Calculated properties

Crystal  Symmetry  Case  Theory  Result  experimental value
chalcopyrite ZnGeP2  I-42d  -  DFT-r2SCAN  electronic contribution to the dielectric constant from r2SCAN 10.57  electronic permittivity = 10.07 (chalcopyrite)
Be4 Mo1 V1  P6_3mc, No. 186  -  DFT-r2SCAN  mass per unit volume 5.07 g/cm3; energy relative to competing phases -15 meV per atom; cohesion energy 4.56 eV per atom; electronic density of states at the Fermi level N(E_F) 0.34 per eV per atom  -
NbReOs2  Cmcm  -  DFT-r2SCAN  mass per unit volume 18.08 g/cm3; cohesion energy 7.58 eV per atom; electronic density of states at the Fermi level N(E_F) 1.03 per eV per atom  -
La1 S2 Tl1  R-3m, No. 166  -  HSEsol  net magnetic moment μ 0.00 μB/atom  -
Al1 Mn1 Ru1  Cmmm, No. 65  -  DFT-PBE  cell volume per atom 13.4 Å^3/atom  -
Au1 Eu2 H1 Pd5  Ima2, No. 46  -  DFT-r2SCAN  calculated bandgap energy 0.00 eV  -
GdN  Fm-3m  -  DFT-r2SCAN  formation energy per atom -1.78 eV per atom  formation enthalpy = -331 kJ/mol (rock salt)
Cl12 Fe4 K3  P1, No. 1  -  r2SCAN+U+rVV10  calculated bandgap energy 1.32 eV  -
Ge2 Np1 Pd2  P4/nmm, No. 129  -  DFT-r2SCAN  largest site-resolved magnetic moment 3.85 Bohr magnetons  -
MnAlF5  Cmcm  -  r2SCAN+U  largest site-resolved magnetic moment 4.19 Bohr magnetons; saturation magnetic polarisation J_s 0.00 T; FM stabilisation energy against the most favourable competing order -2 meV per magnetic atom  MnAlF5 (phase not stated): ordered moment = 4.05 μB (for Mn, 1.2 K)
Rb2LiAlF6  R-3m  -  TASK  calculated bandgap energy 11.34 eV  -
Fe1 Mn2 O6 Sb1  R3, No. 146  -  r2SCAN+rVV10  formation energy per atom -1.84 eV per atom  -
B3 MgTe  -  -  HSEsol  formation energy per atom -1.01 eV per atom  MgTe (P63mc): formation enthalpy = -208 kJ/mol (powder, tabulated experimental enthalpy)
half-Heusler NbIrGe  F-43m, No. 216  -  DFT-PBE  cell volume per atom 18.2 Å^3/atom  NbIrGe (Pnma): volume = 15.52 Å³/atom (diffraction)
Fe1 H1 O5 Sc2  P3m1, No. 156  -  r2SCAN+rVV10  cell volume per atom 10.8 Å^3/atom  -
Cu1 F4 Mn1  P2_1/c, No. 14  -  DFT-r2SCAN  cell volume per atom 11.2 Å^3/atom  -
Ag4 O7 P2  C2, No. 5  -  the learned potential PET-MAD, at its own relaxed structure and not DFT's  MLIP-relaxed volume 13.81 Å^3/atom; ML-potential energy of formation for structures optimised with the same potential -1.400 eV per atom; machine-learned force field energy above the hull of competing phases at MLFF-optimised geometries 10 meV per atom  Ag4 O7 P2 (phase not stated): formation enthalpy = -1896.3 kJ/mol
Ba1 Lu2 Si2  P-3m1, No. 164  -  DFT-r2SCAN  formation energy per atom -0.51 eV per atom  -
La1 O4 Ta1  I4_1/amd, No. 141  -  DFT-PBE  formation energy per atom -3.18 eV per atom  -
C7 F1 Tl1  P3, No. 143  -  r2SCAN+rVV10  cell volume per atom 11.7 Å^3/atom  -
alpha-Hg3S2Cl2  I2_13, No. 199  temperature: 300  PET-MAD, anharmonic (SCPH), static frequency at 300 K, on a structure that the potential relaxed and DFT didn't  lowest static optical phonon frequency at Γ (SCPH, ML potential, 300 K) 26 cm-1  -
V2FePt3  Cmmm  -  DFT-r2SCAN  FM stabilisation energy against the most favourable competing order -193 meV per magnetic atom  -
Mn2 Ni1 Pd1  P4/mmm, No. 123  -  DFT-PBE  cell volume per atom 13.2 Å^3/atom  -
Ba1 Cr1 O6 Si2  I4/mmm, No. 139  -  r2SCAN+rVV10  bulk modulus 87 GPa  -